First-principles data

## 1T-TiSe2 (P-3m1)
DFT (LDA) results
remark: without LO-TO splitting
maximum zone-center phonon frequency (no LO-TO splitting): 306 cm-1

## orthorhombic NbSi6W2 (C222)
PET-MAD-S 1.6 (machine-learned potential) results
remark: without LO-TO splitting
maximum zone-center phonon frequency (no LO-TO splitting): 426 cm-1

## tetragonal Al2CoRu (P4/mmm)
SevenNet-l3i5 (machine-learned potential) results
remark: without LO-TO splitting
maximum zone-center phonon frequency (no LO-TO splitting): 347 cm-1

## tetragonal Co3FeMnNi3 (P-4m2)
SevenNet-l3i5 (machine-learned potential) results
remark: without LO-TO splitting
maximum zone-center phonon frequency (no LO-TO splitting): 271 cm-1

## trigonal Hg2SSe (P3m1), -3.6% (0001) biaxial strain, out-of-plane dimension fixed
PET-MAD-S 1.6 (machine-learned potential) results
remark: without LO-TO splitting
maximum zone-center phonon frequency (no LO-TO splitting): 275 cm-1

## trigonal Ga5InSb6 (P3m1)
PET-MAD-S 1.6 (machine-learned potential) results
remark: without LO-TO splitting
maximum zone-center phonon frequency (no LO-TO splitting): 221 cm-1

## orthorhombic GeSi2 (Imm2)
Tersoff (force field) results
remark: without LO-TO splitting
maximum zone-center phonon frequency (no LO-TO splitting): 514 cm-1

## NaCl-type mercury telluride
DFT (LDA) results
remark: without LO-TO splitting
maximum zone-center phonon frequency (no LO-TO splitting): 96 cm-1
observed: HgTe (zinc blende, F-43m): highest zone-centre phonon = 116 cm⁻¹ (film, 1.5 K, resonant Raman scattering)